Calculated properties

formula & space group & system & functional & remark & result & experiment \\
\hline
YCo2Ge2 & I4/mmm & - & DFT (r2SCAN) & - & density of states within about 0.4 eV of the Fermi level 0.572 states/eV per atom & - \\
WVSe2Te2 & P-6m2 & - & optB86b-vdW & - & density of states within about 0.4 eV of the Fermi level 0.334 states/eV per atom; spin polarisation near the Fermi level -25.45 %; largest spin moment on one atom 0.901 μB & - \\
trigonal TaNbWP$_3$ & No. 156 & - & optB86b-vdW & - & density of states within about 0.4 eV of the Fermi level 0.344 states/eV per atom & - \\
WMoN2 & P3m1 & - & DFT (r2SCAN) & doubtful: the average over energy may be far from the value at the Fermi level itself, and can even change the other way & density of states within about 0.4 eV of the Fermi level 0.654 states/eV per atom & - \\
orthorhombic MoSeTe & No. 31 & point defect As$_{\mathrm{Te}}$ (site 1 of 2), 25% As substitution & PBE+D3(BJ) & - & density of states within about 0.4 eV of the Fermi level 0.346 states/eV per atom & - \\
cubic CoCu$_2$ & No. 225 & point defect Ru$_{\mathrm{Co}}$, 25% Ru substitution & DFT-PBEsol & - & density of states within about 0.4 eV of the Fermi level 1.237 states/eV per atom; spin polarisation near the Fermi level -65.20 %; net spin moment of the cell 6.031 μB; largest spin moment on one atom 1.450 μB & - \\
trigonal LiAu$_2$ & No. 164 & point defect Li$_{\mathrm{i}}^{×}$, biaxial ε$_∥$ = +1.2% in (0001) ({111} in cubic indices), 27 atoms/cell & PBE+D3(BJ) & - & density of states within about 0.4 eV of the Fermi level 0.242 states/eV per atom & - \\
cubic ordered Hf$_{0.5}$Zr$_{0.5}$W$_2$ & No. 216 & point defect Cr$_{\mathrm{W}}$, 1 out of 16 & DFT-PBE & - & density of states within about 0.4 eV of the Fermi level 0.504 states/eV per atom & - \\
monoclinic Ti$_4$Al$_3$Si$_4$Ge & No. 5 & - & DFT (r2SCAN) & - & density of states within about 0.4 eV of the Fermi level 0.592 states/eV per atom; energy of mixing from TiSiGe and TiAlSi in the Fdd2 structure -12.69 meV/atom & - \\
hexagonal LaRu$_3$Ge$_2$ & No. 191 & - & optB88-vdW & - & density of states within about 0.4 eV of the Fermi level 0.890 states/eV per atom & - \\
triclinic Zr$_3$Ti$_{10}$Mo$_2$N$_{15}$ & No. 1 & pair in the close arrangement & DFT-PBEsol & - & density of states within about 0.4 eV of the Fermi level 0.397 states/eV per atom & - \\
trigonal TaW$_2$Ru$_9$ & No. 164 & - & DFT-PBEsol & - & density of states within about 0.4 eV of the Fermi level 0.939 states/eV per atom & - \\
cubic Nb$_3$WC$_4$ & No. 221 & - & DFT (LDA) & - & density of states within about 0.4 eV of the Fermi level 0.398 states/eV per atom & - \\
HfTiSi4 & Amm2 & neutral Ti vacancy, 30-atom cell & DFT (r2SCAN) & - & density of states within about 0.4 eV of the Fermi level 0.227 states/eV per atom & - \\
hexagonal WC & - & - & r2SCAN+rVV10 & - & density of states within about 0.4 eV of the Fermi level 0.134 states/eV per atom & - \\
orthorhombic ordered WGe$_{0.5}$Si$_{1.5}$ & No. 65 & - & r2SCAN+SOC & - & density of states within about 0.4 eV of the Fermi level 0.126 states/eV per atom & - \\
cubic Fe$_3$Ni & No. 225 & - & DFT-PBEsol & - & density of states within about 0.4 eV of the Fermi level 1.131 states/eV per atom; spin polarisation near the Fermi level -52.06 %; shear modulus (Hill average) 79.61 GPa; Young's modulus (Hill average) 211.4 GPa; largest spin moment on one atom 2.636 μB; Poisson's ratio (Hill average) 0.328 & - \\
hexagonal ordered Hf$_{0.2}$Zr$_{0.8}$ & No. 187 & point defect Y$_{\mathrm{Hf}}$, 25% Y substitution & DFT (LDA) & - & density of states within about 0.4 eV of the Fermi level 1.168 states/eV per atom & - \\
rhombohedral SrCaIr$_3$O$_8$ & No. 160 & point defect Cl$_{\mathrm{O}}$ (site 3 of 4), 1 out of 16 & DFT (r2SCAN) & - & density of states within about 0.4 eV of the Fermi level 0.413 states/eV per atom & - \\
orthorhombic ordered Sn$_{0.375}$Ge$_{0.625}$ & No. 38 & point defect V$_{\mathrm{Ge}}^{×}$ (site 3 of 4), 32 atoms per supercell & DFT-PBE & - & density of states within about 0.4 eV of the Fermi level 0.277 states/eV per atom & - \\
rhombohedral CdMnO$_2$ & No. 166 & - & DFT (LDA) & not the ground state; doubtful & density of states within about 0.4 eV of the Fermi level 0.152 states/eV per atom; spin polarisation near the Fermi level 72.49 % & - \\
Hf3ZrN4 & Pm-3m & - & SCAN & - & density of states within about 0.4 eV of the Fermi level 0.280 states/eV per atom & - \\
cubic Co$_3$NiSi$_8$ & No. 221 & point defect Ni$_{\mathrm{Si}}^{×}$, 24 atoms per supercell & rSCAN & - & density of states within about 0.4 eV of the Fermi level 0.383 states/eV per atom & - \\
monoclinic Co$_8$Si$_2$VGe & No. 6 & - & DFT-PBE & - & density of states within about 0.4 eV of the Fermi level 0.923 states/eV per atom; spin polarisation near the Fermi level -9.49 %; largest spin moment on one atom 0.485 μB & - \\
orthorhombic PtNiGe$_2$ & No. 31 & (1 0 0) surface, 3.6 Å slab & DFT-PBE & - & density of states within about 0.4 eV of the Fermi level 0.476 states/eV per atom & - \\
trigonal GeSi$_2$C$_2$Sn & No. 156 & - & DFT (r2SCAN) & - & density of states within about 0.4 eV of the Fermi level 0.117 states/eV per atom & - \\
rhombohedral AgSnSe$_2$ & No. 166 & point defect Pb$_{\mathrm{Sn}}$, 14.3% Pb substitution & DFT-PBE & - & density of states within about 0.4 eV of the Fermi level 0.289 states/eV per atom & - \\
tetragonal In$_4$Sn$_3$Pb & No. 121 & point defect As$_{\mathrm{Pb}}$, 1 out of 4 & DFT (LDA) & - & density of states within about 0.4 eV of the Fermi level 0.516 states/eV per atom & - \\
A15 Nb$_3$Pt & No. 223 & point defect Ta$_{\mathrm{Nb}}$, 1 out of 24 & DFT-PBE & doubtful & density of states within about 0.4 eV of the Fermi level 1.029 states/eV per atom & - \\
Ag2CuSn & Pmn21 & - & DFT-PBEsol & - & density of states within about 0.4 eV of the Fermi level 0.260 states/eV per atom & - \\
trigonal WRuSi & No. 157 & point defect Ge$_{\mathrm{Si}}$ (3-fold site), 1 out of 9 & DFT-PBE & doubtful: the average over energy may be far from the value at the Fermi level itself, and can even change the other way & density of states within about 0.4 eV of the Fermi level 0.876 states/eV per atom & - \\
AlB2-type MnB2 & P6/mmm & - & revTPSS & - & density of states within about 0.4 eV of the Fermi level 0.219 states/eV per atom; largest spin moment on one atom 2.472 μB & ordered moment 2.6 μB (powder, for Mn, neutron diffraction) \\